Computed values

Within r2SCAN+D3(BJ)-ATM, AgScGa in P6<sub>3</sub>/mmc is found to have a cell volume per atom of 18 Å3/atom. Within PBEsol, SnGeP<sub>2</sub> in I-42d is found to have a cell volume per atom of 22 Å3/atom. Within PBEsol, Hf<sub>4</sub>PtPd in P4/mmm is found to have a cell volume per atom of 19 Å3/atom. Within TM, HfCoNiSi<sub>3</sub> in R3m (+1% biaxial strain in the (0001) plane) is found to have a cell volume per atom of 14 Å3/atom. Within PBEsol, CsAlH<sub>2</sub> in Cmcm is found to have a cell volume per atom of 23 Å3/atom. SnBr2I2 in C2/c (at 1.5 GPa) was studied in SevenNet-0+D3(BJ) (machine-learned potential), where its cell volume per atom equals 36 Å3/atom. cubic ZrN (+3% biaxial strain in the (111) plane) was studied in PET-OMat-S (machine-learned potential), where its cell volume per atom equals 13 Å3/atom. Measurements on unstrained ZrN (Fm-3m) find a volume of 11.99 Å³/atom (diffraction). K<sub>2</sub>Ba<sub>2</sub>BiSb in P-4m2 (-1.5% biaxial strain in the (100) plane) was studied in r²SCAN, where its cell volume per atom equals 47 Å3/atom. Within optB86b-vdW, NiAg<sub>2</sub>In in I4/mmm is found to have a cell volume per atom of 16 Å3/atom. Within r²SCAN, InGaV<sub>2</sub>O<sub>8</sub> in C2/m is found to have a cell volume per atom of 13 Å3/atom. Bi2SeSTe in Cm, monoclinic was studied in r2SCAN+D3(BJ), where its cell volume per atom equals 30 Å3/atom. ZrFe<sub>4</sub>Pd in F-43m was studied in WC, where its cell volume per atom equals 13 Å3/atom.